DFT results

Q: What does PBE give for a sheet of Bi2Te2Se (+2% biaxial strain in its plane)?
A: The mean distance to the nearest neighbour is 3.064 Å, the height between the outermost atoms is 7.278 Å, the shortest distance from Bi to its first shell of neighbours is 2.926 Å and the longest distance from Bi to its first shell of neighbours is 3.295 Å.

Task: estimate the r2SCAN+SOC result for a free-standing 2D crystal of gallium(II) sulfide.
Answer: lowest optical phonon at the zone centre (negative if imaginary) 73.76 cm⁻¹

Task: estimate the BLYP result for MnFePtCo₅ [Pmmm].
Answer: net moment 1.53 μB per atom

Task: estimate the PBEsol result for CoCu [Pm3̄m].
Answer: density of states within about 0.2 eV of the Fermi level 0.862 states/eV per atom, mean Fermi velocity 3.312 10⁵ m/s, spin polarisation near the Fermi level -66.10 %, largest spin moment on one atom 1.436 μB and energy relative to the C2/m structure 135.9 meV/atom

Task: estimate the PBE result for PdNiAg₂ [Pmmm] (spins alternating (010) planes) (remark: doubtful).
Answer: density of states within about 0.4 eV of the Fermi level 0.944 states/eV per atom

Q: What does PET-OMat-S+D3(BJ) (machine-learned potential) give for In2Ga2SSe3 [P3m1] (+4.5% biaxial strain in the (0001) plane) (remark: without LO-TO splitting)?
A: The top optical phonon is 260 cm⁻¹.

Task: estimate the BLYP result for YF3 [Pm-3m] (remark: doubtful).
Answer: hole mass (harmonic mean over directions) 4.375 m_e

Q: What does PBE give for HfSi₃C₄ [P3m1] (remark: doubtful: the cell is unstable against strain in DFT)?
A: The elastic constant C11 is 374.1 GPa, the elastic constant C12 is 89.78 GPa, the elastic constant C13 is 72.80 GPa, the elastic constant C33 is 446.0 GPa and the elastic constant C44 is -123.7 GPa.

Task: estimate the LDA result for a sheet of NiI2.
Answer: lowest optical phonon at the zone centre (negative if imaginary) 81.16 cm⁻¹

Experiment gives LaNi5 (P6/mmm) at ambient pressure a volume of 14.46 Å³/atom (diffraction).
Q: What does vdW-DF give for CaCu5-type lanthanum pentanickel (at 4 GPa)?
A: The volume is 14.6 Å³ per atom.

Task: estimate the PBE result for SrCd₂As₂ [P3̄m1] (on the lattice of CaCd2As2).
Answer: mean distance to the nearest neighbour 2.799 Å and mean distance from the Sr site to its 6 nearest neighbours 3.122 Å

Task: estimate the PBE result for Rb₂PbSnI₆ [P4/mmm].
Answer: lattice constant a 6.337 Å, lattice constant c 12.67 Å, density 4.107 g/cm³ and mean distance to the nearest neighbour 3.409 Å

Task: estimate the MACE-MPA-0 (machine-learned potential) result for SiGe [R3m] (-1% biaxial strain in the (11-20) plane).
Answer: energy relative to the unstrained cell 2.245 meV/atom and mean in-plane stress, positive in tension -1.675 GPa

Task: estimate the PBE result for CoAgP₄ [P2₁/c] (on the lattice of CoAgAs4).
Answer: theoretical band gap 0.00 eV

Q: What does HSEsol give for PtAg₂ [Fm3̄m]?
A: The theoretical band gap is 0.00 eV.

Task: estimate the PET-OMAD-S (machine-learned potential) result for InLiO [P4/mmm] (+4.5% biaxial strain in the (110) plane, other dimensions held).
Answer: energy relative to the unstrained cell 31.77 meV/atom and mean in-plane stress, positive in tension 7.342 GPa

Task: estimate the LDA result for Zr₅CuSn₃ [P6₃/mcm] (+3% uniaxial strain along [0001]).
Answer: density of states within about 0.4 eV of the Fermi level 0.839 states/eV per atom

Q: What does PBE give for a free-standing 2D crystal of Hf₂Te₃S₃?
A: The density of states within about 0.2 eV of the Fermi level is 0.189 states/eV per atom.

Q: What does PBEsol give for Al3V2As3 [R32]?
A: The theoretical band gap is 0.00 eV.

Q: What does r2SCAN give for YRe₂SiC [Cmcm]?
A: The volume is 15.5 Å³ per atom.

Q: What does optB88-vdW+U give for Mn4Se3Te [Pmm2] (-1.2% uniaxial strain along [100])?
A: The theoretical smallest direct gap is 1.118 eV.

Q: What does PBE give for PtNiSi [F4̄3m] (at 5 GPa)?
A: The volume is 14.4 Å³ per atom.

Measurements on Mo (Im-3m) find a bulk modulus of 261 GPa (fiber).
Task: estimate the EAM (force field) result for molybdenum [Im3̄m].
Answer: bulk modulus 261 GPa

Q: What does PET-OMAD-S (machine-learned potential) give for Pt₃NiAl₄ [R3] (+1% biaxial strain in the (0001) plane, other dimensions held) (remark: without LO-TO splitting)?
A: The top optical phonon is 347 cm⁻¹.

Task: estimate the r2SCAN+rVV10 result for HfZr₂O₆ [I4/mmm].
Answer: theoretical band gap 3.96 eV

Q: What does PBE give for Sr2GaSbO6 [Fm-3m]?
A: The energy of formation is -2.06 eV per atom.

Q: What does PBE give for PdNi₃Ge₄ [Pm] (at 5 GPa)?
A: The density of states at the Fermi level is 0.259 states/eV per atom.

In experiments on TaSe2 (P63/mmc) at ambient pressure, the volume is 21.58 Å³/atom (diffraction).
Q: What does r2SCAN+rVV10 give for tantalum diselenide [P6₃/mmc] (at 2 GPa)?
A: The volume is 21.6 Å³ per atom.

Task: estimate the PBE result for HfTa₂Si₆ [C222] (+0.8% biaxial strain in the (010) plane).
Answer: density of states within about 0.2 eV of the Fermi level 0.220 states/eV per atom, energy relative to the unstrained cell 2.553 meV/atom and mean in-plane stress, positive in tension 3.379 GPa

Q: What does MACE-MPA-0 (machine-learned potential) give for Cd₂PI [P3m1] (+2% uniaxial strain along [11-20])?
A: The volume is 32.8 Å³ per atom.

Q: What does PET-OMAD-S (machine-learned potential) give for Mo6IrAu [Pm-3] (+3% biaxial strain in the (110) plane, other dimensions held)?
A: The energy relative to the unstrained cell is 45.86 meV/atom and the mean in-plane stress, positive in tension is 14.97 GPa.

Task: estimate the PBEsol result for Pb₄C₃Ge [P4̄m2] (-3% biaxial strain in the (001) plane).
Answer: lattice constant a 3.724 Å, lattice constant c 12.30 Å, density 9.124 g/cm³, mean distance to the nearest neighbour 2.359 Å, shortest distance from Ge to its first shell of neighbours 2.824 Å and longest distance from Ge to its first shell of neighbours 2.824 Å